DFT results

HSE06@PBE predicts that Hf₃SnO₈ (#215) has a calculated VBM–CBM gap of 5.87 eV. PET-OMat-S (machine-learned potential) predicts that Ga₃AlO₆ (#8) (under biaxial strain of +0.8% in the (001) plane) has a strain energy of 1.516 meV per atom and an average in-plane stress (tensile positive) of 2.764 GPa. PET-OMat-S (machine-learned potential) predicts that WSi (#187) has an average volume per atom of 14.9 A^3/atom. PBE gives c-ZrO₂ (5 GPa) a lowest optical-branch frequency at the BZ center (negative for an imaginary mode) of 243.0 1/cm, a relative permittivity εr (electronic contribution, averaged over directions) of 5.789, a n∞ (orientational average) of 2.406 and a ne − no of 0.000. Experiment gives ZrO2 (baddeleyite, P21/c) at ambient pressure a size of the birefringence of 0.07 (single crystal, at 589 nm). Experiment gives ZrO2 (cubic, Fm-3m) at ambient pressure an electronic permittivity of 4.8 and a refractive index of 2.15 (probably yttria-stabilised). MACE-MPA-0 (machine-learned potential) gives CrTaC₂ (#123) an elastic constant C44 of 127.5 GPa, a Voigt-Reuss-Hill Poisson ratio ν_VRH of 0.277, a longitudinal sound velocity vl (polycrystalline) of 6.805 km s⁻¹, a polycrystalline transverse sound velocity of 3.783 km s⁻¹ and a θD^el of 582.0 K. PBEsol predicts that CrNbN₂ (#166) (15 GPa) has a cell parameter a of 3.003 angstrom, a unit-cell edge length c of 13.85 angstrom, a mass density of 7.964 g cm⁻³, a mean nearest-neighbour (NN) spacing of 2.054 angstrom, a shortest Cr–X distance (X in the first shell) of 2.022 angstrom and a maximum first-shell bond length around chromium of 2.022 angstrom. r2SCAN gives WMo (Cmmm) a bulk modulus of 297 GPa. PBEsol predicts that L12 NbZn3 (Pm-3m) has an average volume per atom of 14.6 A^3/atom. Experimentally, it has a volume of 15.22 Å³/atom (diffraction). PW91 predicts that SnSiO₄ (#65) has a calculated VBM–CBM gap of 2.00 eV. r2SCAN gives CdZnTe₂ (#156) (under biaxial strain of +1.6% in the (0001) plane) a CBM effective mass of 0.11 m0. r2SCAN+rVV10 gives CeLaOs4 (F-43m) (remark: doubtful: it includes the strain energy of another functional's geometry) a formation energy of -0.15 eV atom⁻¹. GLLB-SC predicts that cubic InP (#216) (under biaxial strain of -1.2% in the (110) plane) has a calculated smallest direct gap of 1.251 eV. Experimentally, unstrained InP (sphalerite, F-43m) has a band gap of 1.35 eV (at Γ). rev-vdW-DF2 gives VNi₃Si₈ (#65) (remark: doubtful: it includes the strain energy of another functional's geometry) a formation energy of -0.21 eV atom⁻¹. r2SCAN gives TiSO₅ (#62) (under biaxial strain of -1.6% in the (001) plane) (remark: doubtful) a hole effective mass (harmonic mean over directions) of 1.425 m0. r2SCAN0 predicts that B2 KBr has a calculated VBM–CBM gap of 6.50 eV. In the lab, KBr (rock salt, Fm-3m) shows a band gap of 7.4 eV (mostly low-temperature values). r2SCAN gives bcc Ta (2 GPa) an average volume per atom of 18.0 A^3/atom. In the lab, Ta (Im-3m) at ambient pressure shows a volume of 18.06 Å³/atom (diffraction).